According to DFT (PBEsol), SrAg4AsSb in #160 has an a-axis lattice constant of 4.598 Å, a c-axis lattice parameter of 24.47 Å, a ρ of 7.957 g/cm³, a mean NN distance of 2.785 Å, a shortest As–neighbor distance in the first coordination shell of 2.662 Å and a longest As bond length in the first coordination shell of 2.706 Å.
At the DFT (PBE) level, Cr2SiP4 in #62 shows an a-axis lattice constant of 16.22 Å, a cell parameter along the b axis of 3.080 Å and a c-axis lattice parameter of 7.455 Å.
According to DFT (PBE), InCu3O2 in #3 (+2.4% biaxial strain in the (001) plane) has an a-axis lattice constant of 4.800 Å, a cell parameter along the b axis of 4.490 Å, a c-axis lattice parameter of 9.255 Å, a ρ of 5.745 g/cm³, a mean NN distance of 1.949 Å and a shortest O–neighbor distance in the first coordination shell of 1.844 Å.
According to r2SCAN meta-GGA, Hf8C3N3 in #12 (-2% biaxial strain in the (001) plane) has an a-axis lattice constant of 10.05 Å, a cell parameter along the b axis of 4.468 Å, a c-axis lattice parameter of 9.204 Å, a ρ of 13.41 g/cm³, a mean NN distance of 2.214 Å and a shortest Hf–neighbor distance in the first coordination shell of 2.168 Å.
According to DFT (PBEsol), HfV4C2N3 in #160 (at 8 GPa) has an a-axis lattice constant of 2.944 Å, a c-axis lattice parameter of 35.95 Å, a ρ of 8.277 g/cm³, a mean NN distance of 2.053 Å and an average nearest-neighbor distance at the 6-coordinate V site of 2.054 Å.
At the DFT (PBE) level, MgSnN2 in #156 shows an a-axis lattice constant of 3.453 Å, a c-axis lattice parameter of 5.596 Å, a ρ of 4.916 g/cm³ and a mean NN distance of 2.065 Å.
According to DFT (PBE), Ni3Fe in R-3m has an a-axis lattice constant of 2.501 Å, a c-axis lattice parameter of 24.59 Å, a ρ of 8.671 g/cm³ and a mean NN distance of 2.501 Å.
According to DFT (PBE), Ti2CN in #156 (-2.4% uniaxial strain along [0001]) has an a-axis lattice constant of 3.053 Å, a c-axis lattice parameter of 14.53 Å, a ρ of 5.174 g/cm³, a mean NN distance of 2.125 Å, a shortest Ti–neighbor distance in the first coordination shell of 2.111 Å and a longest Ti bond length in the first coordination shell of 2.165 Å.
At the PBE+U level, Eu2Cd6Zn11 in R-3m shows an a-axis lattice constant of 9.755 Å and a c-axis lattice parameter of 13.60 Å.
At the DFT (PBEsol) level, Pd2PtCo3O6 in #12 shows an a-axis lattice constant of 11.88 Å, a cell parameter along the b axis of 2.808 Å, a c-axis lattice parameter of 8.777 Å, a ρ of 9.341 g/cm³, a mean NN distance of 1.909 Å and an angle between the a and c axes of the conventional cell of 124.3 degrees.
At the PBE+D3(BJ) level, BiTaAs2Cl2 in #187 shows an a-axis lattice constant of 3.141 Å, a c-axis lattice parameter of 15.04 Å, a ρ of 7.892 g/cm³ and a mean NN distance of 2.843 Å.
Experiment gives unstrained TiSe (NiAs type, P63/mmc) a = 3.575 Å. At the DFT (PBEsol) level, TiSe in #194 (-2.4% biaxial strain in the (0001) plane) shows an a-axis lattice constant of 3.277 Å, a c-axis lattice parameter of 6.869 Å, a ρ of 6.594 g/cm³, a mean NN distance of 2.555 Å, a shortest Ti–neighbor distance in the first coordination shell of 2.555 Å and a longest Ti bond length in the first coordination shell of 2.555 Å.
According to DFT (PBE), Hf4ZrCN4 in #160 (+2.4% uniaxial strain along [1-100]) has an a-axis lattice constant of 3.290 Å, a c-axis lattice parameter of 39.28 Å, a ρ of 11.99 g/cm³, a mean NN distance of 2.267 Å, a shortest Zr–neighbor distance in the first coordination shell of 2.306 Å and a longest Zr bond length in the first coordination shell of 2.388 Å.
At the DFT (PBEsol) level, RbKSn2O3 in #166 (+0.5% biaxial strain in the (0001) plane) shows an a-axis lattice constant of 6.126 Å, a c-axis lattice parameter of 14.35 Å, a ρ of 4.380 g/cm³, a mean NN distance of 2.332 Å, a shortest O–neighbor distance in the first coordination shell of 2.058 Å and a longest O bond length in the first coordination shell of 2.058 Å.
At the r2SCAN meta-GGA level, InAlGa2N3P in #6 shows an a-axis lattice constant of 5.626 Å, a cell parameter along the b axis of 3.431 Å, a c-axis lattice parameter of 5.888 Å, a ρ of 5.176 g/cm³, a mean NN distance of 2.013 Å and an angle between the a and c axes of the conventional cell of 91.19 degrees.
As measured, unstrained YbMg2Bi2 (P-3m1) has a = 4.726, c = 7.645 Å (173 K, diffraction). According to DFT (PBE), YbMg2Bi2 in P-3m1 (+2.4% biaxial strain in the (0001) plane) has an a-axis lattice constant of 4.880 Å, a c-axis lattice parameter of 7.545 Å, a ρ of 6.826 g/cm³, a mean NN distance of 3.060 Å, a shortest Bi–neighbor distance in the first coordination shell of 2.994 Å and a longest Bi bond length in the first coordination shell of 3.327 Å.
When BiOI (P4/nmm) is measured, a = 3.99, c = 9.14 Å (PbFCl type) and the density is 7.922 g/cm³ (tetragonal, 298 K). According to PBE+D3(BJ), tetragonal BiOI has an a-axis lattice constant of 4.002 Å, a c-axis lattice parameter of 9.117 Å, a ρ of 8.005 g/cm³ and a mean NN distance of 2.692 Å.
In the lab, unstrained ZrTiO4 (orthorhombic, Pbcn) shows a density of 5.15 g/cm³ (theoretical density from unit cell). At the DFT (PBE) level, ZrTiO4 in #12 (-0.5% biaxial strain in the (001) plane) shows an a-axis lattice constant of 10.93 Å, a cell parameter along the b axis of 3.898 Å, a c-axis lattice parameter of 7.853 Å, a ρ of 4.308 g/cm³, a mean NN distance of 1.980 Å and a shortest Ti–neighbor distance in the first coordination shell of 1.943 Å.
At the PBE+D3(BJ) level, SbNbCl8 in C2/m shows an a-axis lattice constant of 11.15 Å, a cell parameter along the b axis of 5.094 Å, a c-axis lattice parameter of 10.56 Å, a ρ of 3.103 g/cm³, a mean NN distance of 2.415 Å and an angle between the a and c axes of the conventional cell of 117.3 degrees.
At the DFT (PBEsol) level, TaSbO5 in I4mm (at 5 GPa) shows an a-axis lattice constant of 5.260 Å, a c-axis lattice parameter of 8.954 Å, a ρ of 5.130 g/cm³, a mean NN distance of 1.872 Å, a shortest Sb–neighbor distance in the first coordination shell of 1.888 Å and a longest Sb bond length in the first coordination shell of 1.890 Å.
According to DFT-LDA, HfWO5 in Pmn21 (-1% biaxial strain in the (010) plane) has an a-axis lattice constant of 3.773 Å, a cell parameter along the b axis of 3.891 Å, a c-axis lattice parameter of 12.99 Å, a ρ of 7.699 g/cm³, a mean NN distance of 1.879 Å and a shortest W–neighbor distance in the first coordination shell of 1.775 Å.
According to rev-vdW-DF2, W4S7Se in #156 (-3% uniaxial strain along [11-20]) has an a-axis lattice constant of 3.177 Å, a c-axis lattice parameter of 25.09 Å, a ρ of 8.015 g/cm³, a mean NN distance of 2.413 Å, a shortest S–neighbor distance in the first coordination shell of 2.398 Å and a longest S bond length in the first coordination shell of 2.428 Å.
According to DFT (PBEsol), CdZn3S3Se in #160 (-1% uniaxial strain along [0001]) has an a-axis lattice constant of 7.875 Å, a c-axis lattice parameter of 9.477 Å, a ρ of 4.734 g/cm³, a mean NN distance of 2.369 Å, a shortest S–neighbor distance in the first coordination shell of 2.337 Å and a longest S bond length in the first coordination shell of 2.500 Å.
According to DFT (PBE), MgZn5O6 in #8 (-2.25% biaxial strain in the (001) plane) has an a-axis lattice constant of 11.72 Å, a cell parameter along the b axis of 3.220 Å, a c-axis lattice parameter of 7.934 Å, a ρ of 5.111 g/cm³, a mean NN distance of 1.984 Å and a shortest O–neighbor distance in the first coordination shell of 1.966 Å.
According to DFT (PBE), PtNi7Si4 in P-3m1 (at 5 GPa) has an a-axis lattice constant of 3.910 Å, a c-axis lattice parameter of 10.16 Å, a ρ of 8.869 g/cm³, a mean NN distance of 2.337 Å and an average nearest-neighbor distance at the 14-coordinate Pt site of 2.661 Å.
According to DFT (PBEsol), BaSc2SnO6 in #155 (at 4 GPa) has an a-axis lattice constant of 5.629 Å, a c-axis lattice parameter of 14.07 Å, a ρ of 5.703 g/cm³, a mean NN distance of 2.041 Å, a shortest O–neighbor distance in the first coordination shell of 1.989 Å and a longest O bond length in the first coordination shell of 2.203 Å.
At the DFT (PBEsol) level, IrNi5Cu2Al8 in #65 (+2% biaxial strain in the (001) plane) shows an a-axis lattice constant of 5.944 Å, a cell parameter along the b axis of 8.377 Å, a c-axis lattice parameter of 8.081 Å, a ρ of 6.839 g/cm³, a mean NN distance of 2.494 Å and a shortest Cu–neighbor distance in the first coordination shell of 2.508 Å.
In the lab, SrTaNO2 (I4/mcm) shows a = 5.702, c = 8.054 Å (tetragonal perovskite). At the DFT (PBEsol) level, perovskite SrTaNO2 in I4/mcm shows an a-axis lattice constant of 5.585 Å, a c-axis lattice parameter of 8.193 Å, a ρ of 8.175 g/cm³, a mean NN distance of 2.135 Å and a minimum Ta–neighbor distance d_min of 2.017 Å.
According to DFT (PBE), Zr6CN3 in R3 (+1.5% uniaxial strain along [0001]) has an a-axis lattice constant of 5.660 Å, a c-axis lattice parameter of 16.07 Å, a ρ of 6.720 g/cm³, a mean NN distance of 2.283 Å, a shortest Zr–neighbor distance in the first coordination shell of 2.277 Å and a longest Zr bond length in the first coordination shell of 2.333 Å.
At the DFT (PBEsol) level, TiTaW2Co12 in Amm2 (+1.5% biaxial strain in the (001) plane) shows an a-axis lattice constant of 5.099 Å, a cell parameter along the b axis of 7.207 Å, a c-axis lattice parameter of 9.956 Å, a ρ of 11.83 g/cm³, a mean NN distance of 2.479 Å and a shortest Ti–neighbor distance in the first coordination shell of 2.483 Å.
As measured, unstrained Ba2CaOsO6 (double perovskite, Fm-3m) has a = 8.319 Å. At the DFT (PBEsol) level, Ba2CaOsO6 in #225 (+2.25% biaxial strain in the (111) plane) shows an a-axis lattice constant of 8.419 Å, a ρ of 6.698 g/cm³, a mean NN distance of 2.159 Å and a lattice strain perpendicular to the (111) planes of -1.883 %.
According to DFT (PBE), NiCu7 in Cmmm has an a-axis lattice constant of 5.139 Å, a cell parameter along the b axis of 7.196 Å, a c-axis lattice parameter of 5.139 Å, a ρ of 8.800 g/cm³, a mean NN distance of 2.552 Å and a shortest Ni–neighbor distance in the first coordination shell of 2.551 Å.